First-principles data

According to DFT-HSE06, ScY2AlN4 [I-4] has a calculated smallest direct gap of 3.341 eV. At the CAM-B3LYP level, Ga4P2AsSb [P3m1] shows a calculated smallest direct gap of 2.738 eV. At the DFT-HSE06 level, orthorhombic BaF2 shows a calculated smallest direct gap of 9.147 eV. Measurements on BaF2 (fluorite, Fm-3m) find a smallest direct gap of 11.0 eV (single crystal, Γ15-Γ1 interband transition, above exciton peak, reflection spectra). According to DFT-HSE06, PbClI [Pnma] has a calculated smallest direct gap of 3.618 eV. At the PBEsol0 level, Sc2S2Te [Immm] ((100) biaxial strain, ε = +3%) shows a calculated smallest direct gap of 2.771 eV. At the DFT-PBEsol level, rhombohedral WS2 shows a calculated smallest direct gap of 1.918 eV. Experiment gives WS2 (R3m) a smallest direct gap of 2.06 eV (3R, 77 K, A exciton transition energy, exciton binding not added). According to r2SCAN+D3(BJ)-ATM, LuHAt2 [P63/mmc] (external pressure of 4 GPa) has a calculated smallest direct gap of 3.075 eV. At the GW (G₀W₀@PBEsol) level, Zn2SnSiO6 [R3] shows a calculated smallest direct gap of 4.479 eV. At the evGW0@r2SCAN level, K2MgZrS4 [P2/m] shows a calculated smallest direct gap of 2.965 eV. At the M05-2X level, Ba6S5Te [C2/m] shows a calculated smallest direct gap of 5.101 eV. According to DFT-HSE06, Zn2TiO4 [Imma] has a calculated smallest direct gap of 3.531 eV. In experiments on Zn2TiO4 (cubic inverse spinel, Fd-3m), the optical gap is 3.56 eV (direct Tauc plot, phase assigned within multiphase powder, diffuse reflectance Tauc plot). According to DFT-HSE06, Al5P4Sb [Imm2] has a calculated smallest direct gap of 1.168 eV. According to DFT (LDA), TiGeSi2O8 [Immm] (+0.8% biaxial strain in the (001) plane) has a calculated smallest direct gap of 1.498 eV. According to r2SCAN+D3(BJ), BiRhBr6 [C2] has a calculated smallest direct gap of 1.586 eV. According to r2SCAN+D3(BJ), chalcopyrite CuGaSe2 [I-42d] (at 4 GPa) has a calculated smallest direct gap of 0.879 eV. In experiments on CuGaSe2 (I-42d) at ambient pressure, the band gap is 1.6 eV. At the GW (G₀W₀@HSE06) level, YAuTe2 [R-3m] shows a calculated smallest direct gap of 2.733 eV. At the DFT (LDA) level, ordered In0.75Al0.25P [I-42m] shows a calculated smallest direct gap of 0.991 eV. Experiment gives In0.75Al0.25P (alloy, P63mc) a band gap of 2.05 eV (nanostructure, 300 K, cathodoluminescence). According to DFT-r2SCAN, Al4SiGe3P4 [Cm] ((001) biaxial strain, ε = +2%) has a calculated smallest direct gap of 0.743 eV. At the DD-RSH-CAM+SOC level, Mg2Cd2HgTe5 [R3m] (external pressure of 1.5 GPa) shows a calculated smallest direct gap of 1.445 eV. According to DFT-PBEsol, Mg3Nb2O8 [C2/m] (-4.5% uniaxial strain along [001], other dimensions held) has a calculated smallest direct gap of 4.478 eV. At the M06-SX level, HfO2 [P42/nmc] shows a calculated smallest direct gap of 6.896 eV. Experimentally, HfO2 (monoclinic, P21/c) has a smallest direct gap of 5.61 eV (powder, 300 K, diffuse reflectance). At the SCAN level, ordered Sc0.5Al0.5N [R-3m] shows a calculated smallest direct gap of 1.949 eV. According to DD-RSH-CAM, MgBi2ZrO6 [R-3] has a calculated smallest direct gap of 4.538 eV. At the PBEsol0 level, ordered Hf0.2Ti0.8S2 [C2/m] ((001) biaxial strain, ε = -1.6%) shows a calculated smallest direct gap of 1.364 eV. According to DD-r2SCANH, rock-salt BaO has a calculated smallest direct gap of 4.181 eV. Measurements on BaO (Fm-3m) find a smallest direct gap of 3.98 eV (NaCl type, single crystal, 2 K, direct gap at X point). According to r2SCAN0, ZnAlPSe [R3m] ((0001) biaxial strain, ε = +0.8%) has a calculated smallest direct gap of 4.040 eV. At the DFT-HSE06 level, ZnTe [P3m1] shows a calculated smallest direct gap of 2.177 eV. In the lab, ZnTe (F-43m) shows a band gap of 2.26 eV (bulk). At the DFT-HSE06 level, Cd2HgZnSe3S [Pmm2] ((001) biaxial strain, ε = -1.2%) shows a calculated smallest direct gap of 1.116 eV, an energy relative to the unstrained cell of 1.310 meV/atom and a mean in-plane stress, positive in tension of -0.665 GPa. According to r2SCAN-L, Ba2CaSb2 [P-3m1] (constrained to the Ba2SrSb2 lattice) has a calculated smallest direct gap of 0.676 eV. According to DFT (LDA), RbCaH2F [P4/mmm] (+0.8% strain applied along the [100] axis) has a calculated smallest direct gap of 2.684 eV. At the DFT-PBEsol level, SnGe4Se4Te [R3m] ((0001) biaxial strain, ε = +1.5%) shows a calculated smallest direct gap of 0.266 eV. At the HISS level, K2NaNbSe4 [I-42m] shows a calculated smallest direct gap of 2.719 eV and a hole mass (harmonic mean over directions) of 0.854 m_e.